Calculated properties

Cu3BS4 in I-42m was studied in DFT (LDA), where its calculated energy band gap equals 0.00 eV.
Within HSEsol, the zinc tin oxide ZnSnO2 in #74 is found to have a calculated energy band gap of 2.08 eV.
In the lab, Na3CrCl6 (P-31c) shows a formation enthalpy of -415.7 kcal/mol, or -1.803 eV/atom. Within DFT (LDA), Na3CrCl6 in P-31c (remark: doubtful: it includes the strain energy of another functional's geometry) is found to have a formation enthalpy of -1.72 eV/atom.
Within SevenNet-l3i5 (machine-learned potential), the tin phosphide Sn4P5 in #12 (remark: doubtful: it relaxed to a cell whose proportions differ from the given one's by over 8%) is found to have a mean atomic volume of 23.7 Å3/atom.
Within HSE12, intermetallic IrNi6Ag in #123 is found to have a calculated energy band gap of 0.00 eV.
Within DFT-PBEsol, the uranium cobalt silicide UCo5Si3 in #123 (biaxially strained by +0.75% in the (001) plane) is found to have a DOS within ~0.2 eV of EF of 1.549 states/eV per atom, a spin polarization near the Fermi level of 28.53 %, a maximum local spin moment of 1.297 Bohr magnetons, an elastic strain energy of -6.998 meV atom⁻¹ and an average in-plane stress (tensile positive) of 1.405 GPa.
As1 O2 Ti3 in #164 (fixed Ti3PO2 cell) was studied in PBEsol+DMFT, where its calculated energy band gap equals 0.00 eV.
ordered Ge0.875Si0.125 in #115 was studied in GFN1-xTB (tight binding), where its lowest optical phonon frequency at Γ (imaginary shown as negative) equals 54.18 cm-1.
Experiment gives CsCoCl3 (P63/mmc) an ordered moment of 3.11 μB (for Co, extrapolated to 0 K, by neutron diffraction, on a single crystal). CsCoCl3 in P63/mmc (+0.75% biaxial strain in the (0001) plane) was studied in HSE03, where its maximum local spin moment equals 2.670 Bohr magnetons.
Within SOGGA, the magnesium vanadium sulfide MgV2S4 in #58 is found to have a mean atomic volume of 15.8 Å3/atom.
the rubidium lanthanum sulfide RbLaS2 in #166 was studied in WC, where its electron effective mass equals 0.65 m_0.
IrPt5 in C2/m (at 4 GPa) was studied in DFT (LDA), where its DOS within ~0.2 eV of EF equals 1.573 states/eV per atom.
Within WC, the lithium lanthanum arsenide Li3LaAs2 in #164 is found to have a median ħω of optical transitions of 2.753 eV.
Cd4 Pb1 S3 Se2 in #12 was studied in DFT-r2SCAN, where its calculated energy band gap equals 0.68 eV.
the molybdenum silver chloride MoAgCl6 in #148 (+1% uniaxial strain parallel to [1-100]) was studied in PBEsol+DMFT, where its calculated energy band gap equals 0.00 eV.
intermetallic Ti2Ir3Ru3 in #164 was studied in DFT-HSE06, where its formation enthalpy equals -0.54 eV/atom.
SrY4S5 in R-3m was studied in DFT-PBEsol, where its mean atomic volume equals 21.3 Å3/atom.
Mo1 Nb1 Se1 Te3 in #187 (-2.25% uniaxial strain parallel to [1-100]) was studied in rev-vdW-DF2, where its calculated energy band gap equals 0.00 eV.
Within DFT-PBEsol, intermetallic Nb2Co7 in #12 (under 10 GPa pressure) is found to have a mean atomic volume of 11.2 Å3/atom.
the cesium barium arsenide CsBaAs in #189 was studied in MS-B86bl, where its formation enthalpy equals -0.53 eV/atom.
Ge1 Sb2 Te4 in #160 was studied in mTASK, where its calculated energy band gap equals 0.20 eV.
intermetallic Zr8Cr in #139 was studied in DFT-r2SCAN, where its density ρ equals 6.625 g/cm3, its average nearest-neighbor distance equals 2.926 Å, its lattice parameter a equals 10.87 Å, its unit-cell edge length c equals 3.314 Å and its ⟨d⟩ from the Cr site to its 8 NNs equals 2.819 Å.
intermetallic Sc3RuIr2Al3 in #189 (-3.6% uniaxial strain parallel to [0001]) was studied in DFT-PBEsol, where its DOS within ~0.2 eV of EF equals 0.774 states/eV per atom, its elastic strain energy equals 8.323 meV atom⁻¹ and its uniaxial stress σ (positive in tension) equals -4.835 GPa.
Within MS-B86bl, Co1 O6 P1 Pb2 in #225 is found to have a magnetization M of 0.40 μB/atom.
AgAlSe2O8 in C2/m was studied in TPSS, where its calculated minimum vertical band gap equals 2.213 eV.
Within HSEsol+SOC, the lanthanum aluminum oxide La2AlO2 in #139 is found to have a mean atomic volume of 23.2 Å3/atom.
BeCd3S4 in I-42m (-1% uniaxial strain along [110]) was studied in DFT-PBEsol, where its electron effective mass equals 0.17 m_0.
Within DFT-r2SCAN, Cd4 Mg1 S3 Te2 in #8 is found to have a ⟨d⟩ from the Mg site to its 4 NNs of 2.673 Å.
intermetallic WCo7 in #225 was studied in PET-OMat-S (machine-learned potential), where its mean atomic volume equals 11.3 Å3/atom.
Within DFT-r2SCAN, hexagonal K3Bi in #194 (remark: without LO-TO splitting) is found to have a highest-frequency Γ mode without LO–TO splitting of 128 cm-1.
HfZrSbP in P-6m2 was studied in rSCAN (remark: doubtful: it includes the strain energy of another functional's geometry), where its formation enthalpy equals -1.21 eV/atom.
C2H9N4O4Bi in Cc was studied in RS-DDH, where its calculated minimum vertical band gap equals 6.273 eV.